Calculated properties

Within DFT (r2SCAN), tetragonal Sr<sub>2</sub>AlNbO<sub>6</sub> (No. 123) (uniaxial [100] strain of +1.5%) (remark: doubtful) is found to have a conduction-band effective mass of 0.44 m_0.

Within DFT (PBE), a nanosheet of SnGeS<sub>2</sub>TeSe (+3% in-plane uniaxial strain perpendicular to the shortest lattice vector) is found to have a WF of 5.27 eV.

Within PET-OMat-S+D3(BJ) (machine-learned potential), cubic CsHgBr<sub>3</sub> (No. 221) is found to have an atomic volume of 35.2 Å3/atom. As measured, it has a volume of 38.42 Å³/atom (diffraction).

Within SevenNet-0 (machine-learned potential), tetragonal MnFeNi<sub>6</sub> (No. 123) (uniaxial [001] strain of +1%) is found to have an atomic volume of 11.2 Å3/atom.

Within DFT (PBEsol), trigonal Pr<sub>2</sub>O<sub>3</sub> (No. 164) (+1% [0001] uniaxial strain, lateral dimensions fixed) is found to have a DOS within ~0.2 eV of E<sub>F</sub> of 2.266 states/eV per atom, a DOS spin polarization near E<sub>F</sub> of 100 %, a maximum spin magnetic moment on a single atom of 1.859 μ_B, a strain energy of 0.556 meV/atom and a uniaxial stress σ (positive in tension) of 1.484 GPa.

Within PBE+D3(BJ), trigonal Mg<sub>3</sub>SeTe<sub>2</sub> (No. 156) (remark: without LO-TO splitting) is found to have a top zone-centre optical mode of 309 cm⁻¹.

Within DFT (r2SCAN), LiAlNb2O6 (Pmm2) (at 2 GPa) is found to have a unit-cell parameter a of 2.962 angstrom, a length of lattice vector b of 9.578 angstrom, a unit-cell edge length c of 3.993 angstrom, a ρ of 4.628 g/cm^3, a mean nearest-neighbor separation of 1.847 angstrom and a d<sub>min</sub>(Li–first shell) of 2.159 angstrom.

Within MACE-MPA-0 (machine-learned potential), VTa2C3 (P-3m1) is found to have a lowest optical phonon frequency at Γ (imaginary shown as negative) of 95.67 cm⁻¹.

InGaS2 (P63mc) was studied in vdW-DF-cx, where its incompressibility equals 34 GPa.

GeSi2O6 (C2) (+2.4% biaxial strain in the (001) plane) was studied in DFT (PBE), where its atomic volume equals 14.2 Å3/atom.

monoclinic Ta<sub>3</sub>VC<sub>4</sub> (No. 11) (under biaxial strain of +2% in the (001) plane) was studied in LAK, where its DOS within ~0.4 eV of E<sub>F</sub> equals 0.369 states/eV per atom.

monoclinic Hf<sub>2</sub>TiN<sub>3</sub> (No. 12) was studied in DFT (PBEsol), where its DOS within ~0.4 eV of E<sub>F</sub> equals 0.342 states/eV per atom.